the iron scandium nitride Fe6Sc2N (space group P4/mmm) was studied in HSE06, where its calculated band gap equals 0.00 eV.

Within HSE06+D3, C7H5NO5 (space group P-1) (-1.6% biaxial strain in the (100) plane) is found to have a unit-cell edge length a of 5.179 Å, a unit-cell edge length b of 8.655 Å, a unit-cell parameter c of 9.146 Å, a ρ of 1.728 g/cm³, an average nearest-neighbor distance of 1.151 Å and a distance from carbon to the closest atom in its first coordination shell of 1.078 Å. Experiment gives C7H5NO5 (P-1) a = 5.123, b = 8.776, c = 9.268 Å (120 K, X-ray diffraction, on the paper's own axes).

Within HSE06+D3(BJ), Al4Ge4Te3S (space group Pm) is found to have a calculated band gap of 1.33 eV.

Within HSE06, Mg4In3Ge (space group P4/mmm) is found to have a calculated band gap of 0.00 eV.

Within MACE-MPA-0 (machine-learned potential), Al5Pt4Mn (space group P4/mmm) is found to have a C44 of 71.96 GPa and a νH of 0.345.

Within HSE06, Nb3ZrBi2P2 (space group P3m1) is found to have an E_form of -0.65 eV atom⁻¹.

Within SCAN, the Sc-Sn compound Sc3Sn (space group Pm-3m) (on the lattice of Ti3Sn) is found to have a calculated band gap of 0.00 eV.

Within PBEsol, the vanadium hafnium sulfide VHfS4 (space group I-4) (no spin) is found to have a V/N of 23.4 A^3/atom.

Within PBEsol, the manganese ruthenium gold antimonide Mn2RuAuSb2 (space group P-4m2) (+3% uniaxial strain along [110]) is found to have a net spin moment of 1.18 μ_B/atom.

ordered Cd0.75Hg0.25Te (space group Fmm2) (+0.75% uniaxial strain along [110]) was studied in HSE06, where its calculated smallest direct gap equals 1.060 eV and its orientationally averaged effective hole mass (harmonic average) equals 0.176 m_e. As measured, Cd0.75Hg0.25Te (alloy, F-43m) has an optical gap of 1.03 eV (film, electrodeposited, annealed at 300 C, optical absorption).

the cesium nickel rhodium sulfide Cs2NiRhS4 (space group P2/c) was studied in HSE12 (remark: doubtful), where its calculated band gap equals 0.29 eV.

Within HSE06, CdSnSeTe (space group P63mc) (remark: doubtful: it includes the strain energy of another functional's geometry) is found to have an E_form of -0.36 eV atom⁻¹.

bcc Ar was studied in HSE06+BSE, where its binding energy of the lowest Q = 0 exciton equals 2.535 eV, its spectral position of the lowest-energy bright exciton equals 7.631 eV and its n at 589 nm including e–h interaction equals 1.388. When Ar (fcc, Fm-3m) is measured, the exciton binding energy is 2.36 eV (Wannier series Rydberg from n>1 states; n=1 exciton deviates, exciton series spectra). When Ar (solid, Fm-3m) is measured, the refractive index is 1.291 (at 589 nm, 20 K).

ordered ZnSe0.375Te0.625 (space group P3m1) was studied in r2SCAN, where its unit-cell edge length a equals 4.200 Å, its unit-cell parameter c equals 27.61 Å, its ρ equals 5.503 g/cm³ and its average nearest-neighbor distance equals 2.538 Å.

Within r2SCAN, Li3CrH6 (space group C2/m) is found to have a ρ of 1.590 g/cm³, an average nearest-neighbor distance of 1.762 Å, a unit-cell edge length a of 8.498 Å, a unit-cell edge length b of 4.900 Å, a unit-cell parameter c of 4.758 Å and a cell angle beta (conventional cell) of 123.7 °.

Within r2SCAN+rVV10, Mg2Ge3ZnO6 (space group Pm) is found to have an effective mass of electrons of 0.54 m_e.

Within v2-sregTM, YCu2Si2 (space group I4/mmm) (at 16 GPa) is found to have a DOS near EF (about ±0.2 eV) of 0.217 states/eV per atom.

the Ti-Nb-Zn compound Ti3NbZn8 (space group P3m1) was studied in PET-OMat-S (machine-learned potential), where its V/N equals 15.2 A^3/atom.

cubic TiBaO3 (space group Pm-3m) (-1.6% biaxial strain in the (001) plane) was studied in rigid-ion Morse (force field), where its V/N equals 12.7 A^3/atom. Experiment gives unstrained TiBaO3 (Pm-3m) a volume of 13.61 Å³/atom (diffraction).

Ag3ScAs2O8 (space group C2/m) (+1.6% biaxial strain in the (100) plane) was studied in DD-PBE0, where its calculated smallest direct gap equals 3.326 eV.

Within SevenNet-0 (machine-learned potential), Si4NbC3N2 (space group R-3m) is found to have a C44 of 12.66 GPa and a νH of 0.418.

BaF2 (space group P4/nmm) (-0.5% uniaxial strain along [110]) was studied in PBEsol, where its V/N equals 17.6 A^3/atom. Experimentally, unstrained BaF2 (Fm-3m) has a volume of 19.86 Å³/atom (diffraction).

the gold gallium selenide AuGaSe2 (space group R-3m) was studied in LDA, where its E_form equals -0.20 eV atom⁻¹.

Within r2SCAN, PtNi (space group R-3m) (no spin) (remark: doubtful: it includes the strain energy of another functional's geometry) is found to have a ΔE relative to the ferromagnetic (FM) start of 206.0 meV per Ni atom.

Within MACE-MPA-0 (machine-learned potential), the Ba-Ag-In-Ga compound Ba2Ag4In3Ga (space group P-4m2) (+1% uniaxial strain along [110]) is found to have an E_strain of 0.174 meV atom⁻¹ and a stress along the uniaxial loading direction (positive for tension) of 0.206 GPa.

the Fe-Co-Ni compound Fe2Co7Ni3 (space group Cm) was studied in r2SCAN, where its DOS near EF (about ±0.4 eV) equals 0.830 states/eV per atom, its degree of spin polarisation around EF equals -67.26 % and its largest atomic spin magnetic moment equals 2.959 μ_B.

Within r2SCAN, the V-Re compound V8Re (space group I4/mmm) is found to have a DOS near EF (about ±0.2 eV) of 1.268 states/eV per atom.

the scandium aluminum gallium phosphide ScAl6GaP8 (space group P3m1) was studied in DD-r2SCANH, where its calculated band gap equals 1.98 eV.

the potassium beryllium fluoride KBe2F5 (space group C2) (+0.5% uniaxial strain along [001]) was studied in HSE06, where its calculated band gap equals 9.46 eV.

Cu3Au-type SnPd3 (-3% biaxial strain in the (001) plane) was studied in r2SCAN, where its ρ equals 11.66 g/cm³, its average nearest-neighbor distance equals 2.745 Å, its distance from tin to the closest atom in its first coordination shell equals 2.745 Å, its maximum first-shell Sn–neighbour separation r_max equals 2.838 Å and its out-of-plane strain normal to (001) equals 3.465 %.

TeO2 (space group C2/c) (+4.5% shear strain between [100] and [010]) was studied in DD-r2SCANH, where its calculated smallest direct gap equals 5.572 eV. Experiment gives unstrained TeO2 (alpha-TeO2 (paratellurite), P41212) a smallest direct gap of 3.79 eV (powder, diffuse reflectance spectroscopy).

Within LDA, C2H6Mg (space group P21/c) is found to have a calculated smallest direct gap of 2.455 eV.